First-principles data

cubic Cr<sub>4</sub>InAgSe<sub>8</sub> in F-43m was studied in r²SCAN (remark: doubtful: the gap is so narrow that the bands may be crossed or inverted), where its theoretical band gap equals 0.13 eV.
Within PBE, cubic cadmium gallate in Fd-3m (on the lattice of CdIn2O4) is found to have a mean distance to the nearest neighbour of 2.189 Å and a mean distance from the Ga site to its 6 nearest neighbours of 2.164 Å.
hexagonal TaWSe<sub>4</sub> in P-6m2 was studied in LDA (remark: doubtful: it includes the strain energy of another functional's geometry), where its energy of formation equals -0.67 eV per atom.
Within EAM (force field), orthorhombic NiPtCoFe in Pmmm (+1.6% uniaxial strain along [001], other dimensions held) is found to have an energy relative to the unstrained cell of 2.059 meV/atom and a uniaxial stress, positive in tension of 3.482 GPa.
Within PBE, ilmenite zinc metastannate is found to have a theoretical band gap of 1.29 eV. Experiment gives ZnSnO3 (R-3) an optical gap of 3.7 eV (at an unstated temperature, by optical absorption).
Within PBEsol, CdZnV2O7 in C2 is found to have an energy of formation of -2.11 eV per atom.
Within r²SCAN, orthorhombic Cu<sub>4</sub>NbTi in Amm2 (-0.5% biaxial strain in the (001) plane) is found to have a lattice constant a of 4.347 Å, a lattice constant b of 8.121 Å, a lattice constant c of 4.560 Å, a density of 8.148 g/cm³, a mean distance to the nearest neighbour of 2.570 Å and a shortest distance from Cu to its first shell of neighbours of 2.548 Å.
Within PBEsol, hexagonal ordered InGa<sub>0.5</sub>Al<sub>0.5</sub>S<sub>3</sub> in P-6m2 is found to have a theoretical band gap of 0.35 eV.
hexagonal InTiMgC in P-6m2 was studied in SevenNet-l3i5 (machine-learned potential), where its lowest optical phonon at the zone centre (negative if imaginary) equals 31.76 cm⁻¹.
Within GLLB-SC, cubic ordered Ge<sub>2.5</sub>Si<sub>0.5</sub>N<sub>4</sub> in F-43m is found to have a mean electron mass of 0.39 electron masses.
Within PET-OMat-S (machine-learned potential), monoclinic BaCsSb<sub>4</sub> in Pm (-1% biaxial strain in the (100) plane) is found to have a volume of 40.9 Å³ per atom.
tetragonal ZnBAlS<sub>4</sub> in I-4 was studied in PET-MAD-S 1.6+D3(BJ) (machine-learned potential), where its bulk modulus equals 68 GPa.